Simulation summary

Ag2 Al7 Ca2 La1 (space group R-3m) by SevenNet-0 (machine-learned potential) → volume per atom 20.7 Å^3/atom
Hf4 Mn1 Rh3 (space group P4/mmm), +2.4% uniaxial strain along [110] by r2SCAN+rVV10+SOC → volume per atom 16.7 Å^3/atom
Ge1 Ni3 Si1 Ti1 (space group P-6m2) by PET-OMat-S (machine-learned potential) → volume per atom 12.7 Å^3/atom
CrZn3 (space group I4/mmm), spins ferromagnetic by DFT-PBEsol → volume per atom 13.4 Å^3/atom
Ca1 Ge3 Mn3 O12 Si1 (space group R-3) by DFT-PBEsol (remark: not the ground state) → volume per atom 9.6 Å^3/atom
In2 Se5 (space group Cc), -3% uniaxial strain along [100] by MACE-MPA-0+D3(BJ) (machine-learned potential) → volume per atom 27.5 Å^3/atom
Fe3 Nb1 Te4 (space group P-43m) by DFT-r2SCAN → volume per atom 27.0 Å^3/atom
BiInAs2 (space group R3m) by r2SCAN+rVV10 → volume per atom 24.8 Å^3/atom
Zr3GeP (space group Cmcm) by PET-OMAD-S (machine-learned potential) → volume per atom 19.6 Å^3/atom
β-gallium(III) selenide by DFT-r2SCAN → volume per atom 25.2 Å^3/atom [experimental value: volume = 24.56 Å³/atom (diffraction)]
F6 Ni1 Rh1 (space group R-3) by PET-OMat-S (machine-learned potential) → volume per atom 12.6 Å^3/atom
Au1 Ca1 Ga6 (space group P4/mmm), at 15 GPa by PET-OMat-S (machine-learned potential) → volume per atom 17.0 Å^3/atom